Calculated properties

α-PbO2-type GeO2 (Pbcn) | HSE06 hybrid DFT | formation energy -1.66 eV per atom; vs measured: GeO2 (phase not stated): formation enthalpy = -538 kJ/mol (298 K)
orthorhombic VHgAgO₄ (No. 74) | r²SCAN+U | volume 14.4 Å³ per atom; vs measured: VHgAgO4 (C2): volume = 14.04 Å³/atom (293 K, diffraction)
monoclinic MnCoCs₂S₄ (No. 15) | r2SCAN meta-GGA | largest atomic moment 3.14 μB | magnetisation 0.00 T | lead of parallel spins over the best other order -278 meV per magnetic atom
Zr3SO9 (P-3) | a learned potential, which relaxed it where DFT didn't | volume, as a learned potential alone relaxes it 13.47 Å³ per atom | formation energy, as a learned potential alone relaxes it -3.070 eV per atom | energy above rivals, as a learned potential alone relaxes it 34 meV per atom
CoSbS3 (Pnma) | r²SCAN+rVV10 (remark: the crystal is unstable) | energy given off on taking up O2 4.98 eV per molecule
monoclinic CoZnTe₂O₆ (No. 4) | r²SCAN+U | density 5.41 g/cm³
NbMnP (Pnma), no spin | DFT (PBE) | density 7.58 g/cm³ | cohesive energy 5.62 eV/atom | states at Fermi level 1.05 per eV per atom
monoclinic Si₃ON₃H (No. 6) | r2SCAN meta-GGA | formation energy -1.38 eV per atom
orthorhombic RuCsSe₂ (No. 70) | r2SCAN meta-GGA | volume 32.5 Å³ per atom
tetragonal Cd₄RbP₃ (No. 123) | HSE06 hybrid DFT | computed least direct gap 1.06 eV
Rb2LiNdH5 (P4/nmm) | DFT (PBE) | formation energy -0.35 eV per atom
CsH2PO4 (P21) | r2SCAN meta-GGA | density 3.25 g/cm³ | energy above competing phases -19 meV/atom | cohesive energy 4.48 eV/atom; vs measured: CsH2PO4 (monoclinic, P21/m): density = 3.2 g/cm³